Computed values

Within LDA, La2SeSF2 (space group Imm2, #44) is found to have a volume of 20 Å³ per atom.

Within MACE-MPA-0 (machine-learned potential), InYTe2 (space group R3m) is found to have a volume of 35 Å³ per atom.

Cd3ZnSeTe3 (space group R3m, #160) was studied in r²SCAN, where its volume equals 32 Å³ per atom.

Ag2AlAsS4 (space group P1, #1) (+1.6% biaxial strain parallel to (001)) was studied in PBEsol, where its volume equals 21 Å³ per atom.

Within MACE-MPA-0 (machine-learned potential), BaCaBiSbO6 (space group R3, #146) is found to have a volume of 15 Å³ per atom.

Measurements on unstrained WS2 (R3m) find a volume of 17.74 Å³/atom (diffraction). 3R-WS2 (space group R3m) (-2.4% biaxial strain in the (0001) plane) was studied in PET-MAD-S 1.6+D3(BJ) (machine-learned potential), where its volume equals 17 Å³ per atom.

Within r²SCAN, Ta5Pd (space group Cmmm, #65) is found to have a volume of 17 Å³ per atom.

Within MACE-MPA-0+D3(BJ) (machine-learned potential), La2Zr2O5Te2 (space group I4/mmm, #139) (under an applied pressure of 6 GPa) is found to have a volume of 19 Å³ per atom.

Within PBEsol, BaMg2SbBi (space group P3m1, #156) is found to have a volume of 32 Å³ per atom.

Within PBEsol, Sc2CuSn (space group F-43m, #216) is found to have a volume of 19 Å³ per atom.

Within r²SCAN, Na2Pd3Se4 (space group Fmmm) is found to have a volume of 23 Å³ per atom.

As measured, unstrained LaPtSn (Pnma) has a volume of 23.63 Å³/atom (diffraction). Within r2SCAN+rVV10, LaPtSn (space group P-6m2, #187) (-2.4% biaxial strain parallel to (11-20)) is found to have a volume of 24 Å³ per atom.

Within HISS, ZnCdGa4O8 (space group C2/m, #12) is found to have a volume of 11 Å³ per atom.

K3HCl2 (space group P-3m1, #164) (uniaxial [11-20] strain of +0.75%) was studied in LDA, where its volume equals 26 Å³ per atom.

Within HISS, InMnVBr6 (space group P312, #149) is found to have a volume of 28 Å³ per atom.

CrRh2 (space group P63/mmc) was studied in HSE06, where its volume equals 13 Å³ per atom.

Within MS0, stannite-type Cu2HgGeTe4 is found to have a volume of 28 Å³ per atom.

Within r²SCAN, MgCd3O4 (space group P-4m2, #115) is found to have a volume of 15 Å³ per atom.

As measured, TiN (Fm-3m) has a volume of 9.51 Å³/atom (diffraction). titanium nitride was studied in rSCAN, where its volume equals 9 Å³ per atom.

Measurements on unstrained BaRuO3 (R-3m) find a volume of 13.78 Å³/atom (diffraction). Within SOGGA11, 9R-barium ruthenate (space group R-3m, #166) (uniaxial [0001] strain of -1.6%) is found to have a volume of 14 Å³ per atom.

Within PET-MAD-S 1.6 (machine-learned potential), Al4N3P (space group Cm, #8) is found to have a volume of 13 Å³ per atom.

ZnTl2SnAs4 (space group I-42m, #121) was studied in r²SCAN, where its volume equals 28 Å³ per atom.

Cs2AgTaSe4 (space group Fddd, #70) (uniaxial [010] strain of +1%) was studied in r²SCAN, where its volume equals 36 Å³ per atom.

Within PET-OMat-S (machine-learned potential), Ti6Mn4CoPd (space group I4/mmm, #139) is found to have a volume of 14 Å³ per atom.